{"compound": "trigonal Hf3SSe4Te", "space_group": "P3m1, no. 156", "system": "substitutional Br on the Te site (Br_Te), site fraction 1/4", "method": "PBE+D3(BJ)", "length of lattice vector a [Å]": 3.710, "lattice parameter c [Å]": 18.41, "average nearest-neighbor distance at the 3-coordinate dopant site [Å]": 2.765, "volume change per atom [%]": -0.406}
{"compound": "rhombohedral Bi2Se3", "space_group": "R-3m, no. 166", "system": "2D form, layer count 3", "measured": "Bi2Se3 (tetradymite-type, 2 quintuple layers, R-3m): optical gap = 0.8 eV (few layers, film, 2 layers, optical absorption)", "method": "HSE06@PBE", "theoretical VBM–CBM gap [eV]": 0.87}
{"compound": "orthorhombic Rb2S3", "space_group": "Cmc21, no. 36", "system": "(100) facet, film thickness 11.3 Å", "method": "PET-OMAD-S (machine-learned potential)", "surface energy σ [J m⁻²]": 0.22}
{"compound": "rhombohedral B3C3Ca", "space_group": "R3m, no. 160", "system": "neutral H interstitial (H_i), 28-site supercell", "method": "GGA-PBEsol", "maximum host-atom displacement [Å]": 0.581}
{"compound": "Cu5Al3", "space_group": "C2/m", "system": "Fe substituting for Cu (next to 2 Al and 10 Cu), 1 in 15", "method": "GGA-PBEsol", "N(E) within ~0.4 eV of EF [states/eV per atom]": 0.382, "spin polarization P close to the Fermi level [%]": -19.04, "total magnetic moment per cell [Bohr magnetons]": 2.497, "max. atomic spin moment ms [Bohr magnetons]": 2.375}
{"compound": "lacunar spinel GaNb4Se8", "system": "(001) facet, film thickness 10.4 Å", "method": "PET-OMat-S (machine-learned potential)", "surface energy σ [J m⁻²]": 0.27}
{"compound": "ZrTiHf4S12", "system": "sheet", "method": "r²SCAN", "theoretical VBM–CBM gap [eV]": 1.08}
{"compound": "β-Ge3N4", "method": "GGA-PBEsol", "theoretical VBM–CBM gap [eV]": 2.13}